Simulation summary

* LaScZn2 (P4/mmm), O_i^×, 32-atom supercell, referenced to the pure elements: DFT (LDA) (remark: doubtful: it includes the strain energy of another functional's geometry) defect formation energy -4.84 eV
* SrMg2Sn2 (P4/nmm): DFT-HSE06 calculated band-gap energy 0.00 eV
* Zn2GeO4 (R-3): DFT-PBEsol static k value 8.6; vs measured: static permittivity 7.02 (polycrystal, infrared dispersion analysis)
* NdAlH6 (R-3m), (11-20) surface plane, 6.3-Å-thick slab: DFT-PBEsol E_vac − E_VBM 4.88 eV
* Sr2MgIn7 (P-4m2), C_i^×, 30-atom supercell, referenced to the pure elements: MACE-MPA-0 (machine-learned potential) defect formation energy 2.88 eV
* Ti6NO2 (P-31m), (11-20) surface, 7.7 Å film: MGGAC electronic density of states near the Fermi level (within about 0.2 eV) 1.202 states/eV per atom
* In3Ga3S2Te4 (Cm), sheet, 1 layer: DFT (LDA) hole effective mass (harmonic mean over directions) 0.324 mₑ
* W3VS7Te (P3m1), neutral S vacancy (site 4 of 7), 36-atom cell: MS0 electronic density of states near the Fermi level (within about 0.4 eV) 0.135 states/eV per atom, spin polarisation in the vicinity of the Fermi level -38.69 %, net μ_spin per cell 2.785 Bohr magnetons, largest local magnetic moment (spin contribution) 0.880 Bohr magnetons
* Sr4PbS5 (I4/mmm), (100) surface, 4.2 Å film: DFT-r2SCAN E_vac − E_CBM 2.13 eV
* Ba2CuGa7 (P4mm), neutral Ba interstitial, 30-atom cell, from the pure elements: WC (remark: doubtful: it includes the strain energy of another functional's geometry) defect formation energy 3.56 eV
* Ga3Al2P2As3 (Cm), V_As^× (next to 3 Al and 1 Ga), 30-atom supercell, referenced to the pure elements: DFT (LDA) (remark: doubtful: it includes the strain energy of another functional's geometry) defect formation energy 3.89 eV
* FrSnTe3 (P-1): DFT-HSE06 calculated band-gap energy 1.52 eV